Calculated properties

- tetragonal Cd₅KTi (P4/nmm, #129): r²SCAN (remark: the magnetic order is undecided) net spin moment 0.18 Bohr magnetons per atom
- tetragonal Al₂O₅Rh (P4/mmm, #123): r²SCAN (remark: the magnetic order is undecided) net spin moment 0.00 Bohr magnetons per atom
- monoclinic BN₅Zr₃ (P2₁/c, #14): r²SCAN net spin moment 0.00 Bohr magnetons per atom
- tetragonal BaN₂Zr (P4/nmm, #129): r²SCAN net spin moment 0.00 Bohr magnetons per atom
- monoclinic Co₅La₄Ru (C2/m, #12): GGA-PBEsol net spin moment 0.00 Bohr magnetons per atom
- Co2FeGe (Cmcm): r²SCAN net spin moment 1.49 Bohr magnetons per atom [measured: Co2FeGe (full-Heusler, Fm-3m): saturation moment per atom 1.425 μB]
- rhombohedral Cs₂Si₄Sr (R3, #146): r²SCAN net spin moment 0.00 Bohr magnetons per atom
- Nb2VO5 (C2/c): r2SCAN+U net spin moment 0.00 Bohr magnetons per atom
- monoclinic MoSe₄ (P2₁, #4): r2SCAN+rVV10 net spin moment 0.00 Bohr magnetons per atom
- orthorhombic B₂CuTa₂ (Pmmn, #59): r²SCAN net spin moment 0.00 Bohr magnetons per atom
- tetragonal BCd₂Na₂Rh₂ (I4/mmm, #139): r²SCAN net spin moment 0.00 Bohr magnetons per atom
- rutile O₂Ta: r²SCAN net spin moment 0.00 Bohr magnetons per atom